Computed values

Q: What does PET-OMAD-S (machine-learned potential) give for aluminum nitride (AlN) [F-43m]?
A: The average volume per atom is 10 Å3/atom.
As measured, AlN (P63mc) has a volume of 10.43 Å³/atom (diffraction).

Q: What does EAM (force field) give for FeMoCo3Pt3 [Pmm2] (2 + 2 superlattice)?
A: The average volume per atom is 13 Å3/atom.

Q: What does DFT-PBE give for AgPt [Pmmn] (periodic 2/2 multilayer)?
A: The average volume per atom is 17 Å3/atom.

Q: What does PET-MAD-S 1.6 (machine-learned potential) give for ordered Cd0.75Zn0.25S0.5Te0.25Se0.25 [Pm] (periodic 1/1 multilayer)?
A: The average volume per atom is 27 Å3/atom.